* Pt8CuAg (P4/m): MACE-MPA-0 (machine-learned potential) volume per atom 15.4 Å^3/atom
* tetragonal Al₃N₂As (No. 119): PBEsol volume per atom 13.7 Å^3/atom
* Zr3TiS8 (R-3m), at 3 GPa: rev-vdW-DF2 volume per atom 20.7 Å^3/atom
* monoclinic CH₃BCl₅NSi (No. 11): MACE-MPA-0+D3(BJ) (machine-learned potential) volume per atom 18.8 Å^3/atom; vs experiment: volume 18.13 Å³/atom (100 K, diffraction)
* tetragonal Zr₄AgIn₃ intermetallic (No. 123): r2SCAN volume per atom 21.4 Å^3/atom
* tetragonal gold indium sulfide AuInS₂ (No. 84), +0.5% biaxial strain in the (001) plane: HSE06 volume per atom 34.8 Å^3/atom
* Au3Cu (I4/mmm): MS1 volume per atom 15.6 Å^3/atom; vs experiment: Au3Cu (Pm-3m): volume 17.07 Å³/atom (diffraction)
* tetragonal ordered MgSe₀.₅S₀.₅ (No. 115), -1% uniaxial strain along [100]: r2SCAN volume per atom 24.2 Å^3/atom
* monoclinic lanthanum yttrium copper oxide La₂YCu₃O₆ (No. 12): SevenNet-l3i5 (machine-learned potential) volume per atom 17.5 Å^3/atom
* cubic calcium aluminum oxide Ca₆Al₂O (No. 225): r²SCAN+D3(BJ)-ATM volume per atom 26.2 Å^3/atom
* Sr3Ca3Zn2 (Pmmm): r2SCAN volume per atom 37.6 Å^3/atom
* monoclinic LiAs₃O₈ (No. 12), +3% biaxial strain in the (001) plane: PBEsol volume per atom 12.5 Å^3/atom